G₀W₀@r²SCAN run on HfGeO4 (space group I41/a) finished: theoretical excess of the least direct gap over the band gap by G0W0, before the exciton = 0.11 eV
r²SCAN run on YCr(BO3)2 (space group R-3) finished: shear modulus = 78 GPa, Young's modulus = 204 GPa
r²SCAN run on tetragonal intermetallic Fe4Pt5 (space group I4/mmm) finished: volume = 14 Å³ per atom
r²SCAN run on orthorhombic Sc3GeS2 (space group Immm) finished: density = 3.99 g/cm³, energy above competing phases = -11 meV/atom, cohesive energy = 5.41 eV/atom, states at Fermi level = 0.29 per eV per atom
the RPA on formation and cohesion (on r²SCAN's orbitals) run on SeS7 (space group P1) finished: cohesive energy by the RPA = 2.66 eV per atom, formation energy by the RPA = 0.03 eV per atom
r²SCAN+DMFT at 600 K with a fixed double counting, paramagnetic run on Co3Al3Si4 (space group Im-3m) finished: paramagnet's gap by DMFT = 0.0 eV, mass enhancement by DMFT = 1.09, paramagnet's largest lasting local moment along one axis by DMFT = 0.00 μB
HSE06 run on orthorhombic cesium cobalt fluoride (Cs4Co3F10) (space group Cmce) finished: theoretical least direct gap = 4.99 eV, density = 4.64 g/cm³, energy above competing phases = -4 meV/atom
r²SCAN run on hematite (ferric oxide), (01-12)-oriented surface finished: ionization potential = 5.7 eV [experimental value: Fe2O3 (hematite (alpha, corundum type), R-3c): ionisation energy = 6.6 eV (film, photoelectron spectroscopy)]
HSE06 run on monoclinic Li4P2O8·4H2O (space group P21/c) finished: theoretical band gap = 6.4 eV
r²SCAN run on K2Ga2Sb2O7 (space group P-3m1) finished: formation energy = -1.9 eV per atom
r²SCAN run on orthorhombic copper chromium tin selenide (CuCrSnSe4) (space group Imma) finished: theoretical band gap = 0.2 eV [experimental value: CuCrSnSe4 (cubic, Fd-3m): band gap = 0.5 eV]
r²SCAN run on tetragonal hafnium tantalum germanide (Hf2TaGe2) (space group P4/mbm), (221)-oriented surface finished: surface energy = 2.1 J/m²
AFQMC on cohesion (against r²SCAN) run on Sr3GeN3 (space group R-3) finished: correction by AFQMC to the cohesive energy = -0.04 eV per atom
r²SCAN run on TiTaC2 (space group P4/mmm) finished: shear modulus = 229 GPa, Young's modulus = 549 GPa
r²SCAN run on half-Heusler ScPdSb(110) finished: surface energy = 1.3 J/m²
a learned potential, at 300 K with vibrations, on a structure that the potential relaxed and DFT didn't run on tetragonal strontium cobalt germanide (SrCoGe3) (space group I4mm) finished: volume at 300 K with vibrations by a learned potential = 19.00 Å³ per atom
r²SCAN run on tetragonal intermetallic LaPd2Al2(100) (space group P4/nmm) finished: work function = 3.9 eV
G₀W₀@r²SCAN run on cubic cesium potassium antimonide (space group Fm-3m), start: r²SCAN finished: least direct gap by G0W0 from r2SCAN = 2.23 eV, excess of the least direct gap over the band gap by G0W0 from r2SCAN = 0.00 eV [experimental value: band gap = 1.0 eV]
r²SCAN run on MoNiSi (space group Pnma), (112) surface, no spin finished: surface energy = 2.2 J/m²
TASK run on orthorhombic strontium pyrotantalate (space group Cmcm) finished: theoretical excess of the least direct gap over the band gap in TASK = 0.00 eV
r²SCAN run on monoclinic Ag2HgSnSeS3(001) (space group Cm) finished: surface energy = 0.3 J/m²
r²SCAN run on orthorhombic bismuth gallium oxide (Bi2Ga4O9) (space group Pbam) finished: bulk modulus = 104 GPa [experimental value: bulk modulus = 102 GPa (synchrotron powder XRD in diamond anvil cell)]
r²SCAN+rVV10 run on tetragonal magnesium mercury tin phosphide (MgHgSn2P4) (space group I-4), (100)-oriented surface finished: ionization potential = 5.3 eV
r²SCAN run on cubic Ca4TeS3 (space group Pm-3m) finished: theoretical band gap = 2.5 eV